DFT results

1. CuNI (P-3m1): r2SCAN+D3 calculated minimum direct band gap 2.13 eV
2. yttrium titanium tantalate (P3̄1c): DFT-HSE06 calculated minimum direct band gap 5.18 eV, crystallographic density Dx 6.17 g/cm3, formation energy with respect to competing phases 23 meV per atom
3. Cs2KSb (F-43m): DFT-HSE06 calculated minimum direct band gap 1.81 eV
4. BaAl₂O(BO₃)₂ (Cm), non-spin-polarized: DFT-r2SCAN calculated minimum direct band gap 5.31 eV; vs observed: BaAl2O(BO3)2 (R32): optical gap = 6.19 eV